| Compound | Symmetry | System | Method | Remark | Result | lab value |
|---|---|---|---|---|---|---|
| In2AgSb | Amm2, no. 38 | - | PET-OMat-S (machine-learned potential) | - | formation energy 0.01 eV atom⁻¹ | - |
| Ta4CoFe3 | P4/mmm, no. 123 | - | r2SCAN | - | magnetic moment 0.59 μB per atom | - |
| Hg6S2SeTe3 | P3m1 | - | SevenNet-l3i5 (machine-learned potential) | - | bulk modulus 36 GPa | - |
| VRe2 | Fd-3m, no. 227 | - | WC | - | magnetic moment 0.33 μB per atom | - |
| HgZn5Se2Te4 | P3m1, no. 156 | - | AM05 | - | V/N 27.4 Å3/atom | - |
| Pd2FeCo | Imm2, no. 44 | - | LDA | - | magnetic moment 1.31 μB per atom | - |
| Sc2MnIr3 | P-3m1, no. 164 | - | PBEsol | - | formation energy -0.67 eV atom⁻¹ | - |
| ZnHfO3 | R3c | - | mTASK | doubtful | hole conductivity effective mass (directional harmonic mean) 3.107 m_0 | - |
| C6H14Se5 | C2 | at 3 GPa | LDA | doubtful | hole conductivity effective mass (directional harmonic mean) 1.322 m_0 | - |
| Rh2ZnCoBi8 | I4/mmm, no. 139 | - | HSE06 | - | formation energy -0.03 eV atom⁻¹ | - |
| W7Si | Fmmm, no. 69 | - | PBEsol | doubtful: it relaxed to a cell whose proportions differ from the given one's by over 8% | V/N 15.3 Å3/atom | - |
| NbMoS4 | R3m, no. 160 | pressurized to 4.5 GPa | rev-vdW-DF2 | doubtful: the average over energy may be far from the value at the Fermi level itself, and can even change the other way | mean density of states in a window of roughly ±0.2 eV centred on EF 0.417 states/eV per atom | - |
| Zn2In2GaGe | P1, no. 1 | under biaxial strain of +1.6% in the (001) plane | MS-B86bl | - | computed band gap 0.00 eV | - |
| ordered MgSi0.5Ge0.5PAs | P1, no. 1 | P1 configuration, 58% heteroatomic pairs | M05-2X | - | computed band gap 3.91 eV | - |
| TaW6Cu | P4/mmm, no. 123 | - | r2SCAN+rVV10 | - | V/N 15.6 Å3/atom | - |
| AlBPSb | Pm, no. 6 | (001)-plane biaxial strain: -3%, cell clamped out of plane | HSE06 | - | computed band gap 0.00 eV | - |
| tetragonal silver thiogallate | - | under biaxial strain of -1.6% in the (110) plane | PET-OMat-S (machine-learned potential) | - | V/N 21.7 Å3/atom | unstrained AgGaS2 (I-42d): volume = 21.30 Å³/atom (diffraction) |
| Pd3Si4 | C2/m, no. 12 | - | SevenNet-l3i5 (machine-learned potential) | - | bulk modulus 129 GPa | - |
| MnFeGe | Pmmn | at 4 GPa | LDA | - | mean density of states in a window of roughly ±0.2 eV centred on EF 0.702 states/eV per atom; spin polarization near the Fermi level -33.63 %; maximum spin magnetic moment on a single atom 2.626 μB | - |
| Li3PSe4 | Pmn21 | -2.4% biaxial strain in the (010) plane | HISS | - | computed lowest direct bandgap 3.329 eV | - |
| NaLiRaSnTe4 | I-4, no. 82 | - | PET-MAD-S 1.6 (machine-learned potential) | - | arithmetic mean of the Voigt and Reuss shear moduli 9.43 GPa; isotropic Young's modulus in the Voigt–Reuss–Hill (VRH) scheme 24.78 GPa; C11 41.60 GPa; C12 19.08 GPa; C13 14.90 GPa; C33 25.90 GPa | - |
| Co4CuPt3 | Cm, no. 8 | - | MACE-MPA-0 (machine-learned potential) | - | arithmetic mean of the Voigt and Reuss shear moduli 71.06 GPa; isotropic Young's modulus in the Voigt–Reuss–Hill (VRH) scheme 191.5 GPa; ν (Hill average) 0.347; longitudinal wave velocity of the polycrystalline aggregate 4.655 km s⁻¹; transverse wave speed cT in a polycrystalline solid 2.252 km s⁻¹; elastic Debye temperature θD 319.6 K | - |
| PtTeSe | P-3m1, no. 164 | - | rev-vdW-DF2 | - | V/N 22.8 Å3/atom | - |
| Nb6Ga2C | I4/mmm | - | LDA | - | mean density of states in a window of roughly ±0.2 eV centred on EF 0.646 states/eV per atom | - |
| HfNb3N2 | P4mm, no. 99 | - | optB86b-vdW | - | mean density of states in a window of roughly ±0.2 eV centred on EF 0.665 states/eV per atom | - |
| Ba5Pt2Sn | I4/mcm | - | PBEsol | without LO-TO splitting | top zone-centre optical mode 109 1/cm | - |
| OsS2Cl12 | C2/m, no. 12 | - | r2SCAN+rVV10 | - | magnetic moment 0.13 μB per atom | - |
| ordered In0.8Al0.2N | Cm, no. 8 | under biaxial strain of -1% in the (001) plane | GFN1-xTB (tight binding) | - | ΔE vs. the undeformed cell 1.229 meV per atom; average in-plane stress (tensile positive) -1.225 GPa | - |
| NbSnPtSe6 | R3, no. 146 | lattice fixed to that of NbSnPtS6 | optB88-vdW | - | mean density of states in a window of roughly ±0.2 eV centred on EF 0.489 states/eV per atom | - |
| UCo2Si2 | Fmmm, no. 69 | (001)-plane biaxial strain: +3%, cell clamped out of plane | MACE-MPA-0 (machine-learned potential) | - | ΔE vs. the undeformed cell 23.40 meV per atom; average in-plane stress (tensile positive) 8.129 GPa | - |
| Li10Zn4O9 | P42/nmc, no. 137 | (001)-plane biaxial strain: +1.5%, cell clamped out of plane | r2SCAN+D3(BJ)-ATM | - | hole conductivity effective mass (directional harmonic mean) 1.879 m_0; ΔE vs. the undeformed cell 3.265 meV per atom; average in-plane stress (tensile positive) 3.641 GPa | - |
| LaRuGe3 | I4mm | - | PBEsol | - | V/N 19.5 Å3/atom | - |